Simulation summary

chalcopyrite zinc germanium diarsenide (#122), Na_Zn center, substituted fraction x = 1/8 by HSE06 -> theoretical widest gap near the Fermi level 0.900 eV, theoretical gap between filled and empty levels 0.000 eV; vs experiment: undoped ZnGeAs2 (I-42d): band gap 1.15 eV
Na2SO3 (P-3), neutral S vacancy, 36-atom cell by PBEsol -> net spin moment of the cell 4 μB, largest spin moment on one atom 1.161 μB
Ga6PAs4Sb (Cm), neutral Ga vacancy (site 1 of 6), 36-atom cell, from the pure elements by r2SCAN+rVV10 -> formation energy 2.72 eV
ordered Sr0.5Ca0.5PbTe2 (#10), Al_Pb center (site 1 of 2), substituted fraction x = 1/8 by PBEsol (remark: doubtful) -> substitution energy 1.25 eV
GaPd2CaGe (#129) by PBEsol -> density of states within about 0.2 eV of the Fermi level 0.543 states/eV per atom
Zn2RuTi3 (#123) by MACE-MPA-0 (machine-learned potential) -> formation energy -0.37 eV per atom
CdSb2 (#164) by vdW-DF3-opt1 (remark: doubtful) -> mean Fermi velocity 7.852 10⁵ m/s
CsRbAuCl (R3m) by PBEsol -> lowest optical phonon at the zone centre (negative if imaginary) 46.93 cm⁻¹